{"compound": "PtFeMnTi", "space_group": "F-43m, cubic", "system": "(001)-plane biaxial strain: +1.5%", "method": "rVV10", "magnetic moment per atom [μB per atom]": 1.24}
{"compound": "Cd6Zn4SeSTe8", "space_group": "P1, triclinic", "system": "(001)-plane biaxial strain: -0.5%", "method": "r²SCAN", "lattice parameter along the a axis [Å]": 7.614, "b [Å]": 8.812, "c-axis length [Å]": 9.989, "density [g/cc]": 5.612, "average nearest-neighbour interatomic distance [Å]": 2.602, "shortest S–X distance (X in the first shell) [Å]": 2.348}
{"compound": "Co3Al2Si", "space_group": "P-3m1", "method": "PET-OMat-S (machine-learned potential)", "ΔE_f [eV atom⁻¹]": -0.58}
{"compound": "Ni3CaSi2", "space_group": "P6/mmm, hexagonal", "method": "r²SCAN", "mean atomic volume [Å³/atom]": 13.8}
{"compound": "Al6Rh2Nb", "space_group": "Fmmm, orthorhombic", "method": "MACE-MPA-0 (machine-learned potential)", "G_H [GPa]": 32.26, "modulus of elasticity (Hill average) [GPa]": 90.30, "VRH Poisson's ratio": 0.400, "speed of sound (longitudinal, polycrystalline) [km/s]": 5.775, "transverse acoustic velocity v_T in polycrystalline form [km/s]": 2.363, "Θ_D (elastic) [K]": 325.0}
{"compound": "CO2-III", "space_group": "Cmce", "method": "PBEsol+D3", "mean atomic volume [Å³/atom]": 13.1, "expt.": "CO2 (Pa-3): volume 14.82 Å³/atom (150 K, diffraction)"}
{"compound": "CoNi3Ag2", "space_group": "P3m1", "method": "PBEsol", "magnetic moment per atom [μB per atom]": 0.57}
{"compound": "PbZr2KO6", "space_group": "C2/c, monoclinic", "method": "r²SCAN", "density [g/cc]": 4.912, "average nearest-neighbour interatomic distance [Å]": 2.104, "lattice parameter along the a axis [Å]": 12.32, "b [Å]": 9.775, "c-axis length [Å]": 6.125, "β (conventional cell) [deg]": 105.9}
{"compound": "AgOF", "space_group": "C2/m, monoclinic", "method": "BEEF-vdW", "remark": "doubtful: it includes the strain energy of another functional's geometry", "ΔE_f [eV atom⁻¹]": -0.64}
{"compound": "TiCuLa3S7", "space_group": "P63, hexagonal", "method": "vdW-DF3-opt2", "remark": "doubtful: it includes the strain energy of another functional's geometry", "ΔE_f [eV atom⁻¹]": -1.94}
{"compound": "CuIrLa", "space_group": "Imma, orthorhombic", "method": "HSE06", "ΔE_f [eV atom⁻¹]": -0.50}
{"compound": "CoB", "space_group": "I41/amd, tetragonal", "method": "r²SCAN", "DOS within ~0.2 eV of E_F [states/eV per atom]": 0.628, "G_H [GPa]": 156.1, "modulus of elasticity (Hill average) [GPa]": 402.2, "elastic constant C11 [GPa]": 453.1, "elastic constant C12 [GPa]": 234.6, "elastic constant C13 [GPa]": 224.8}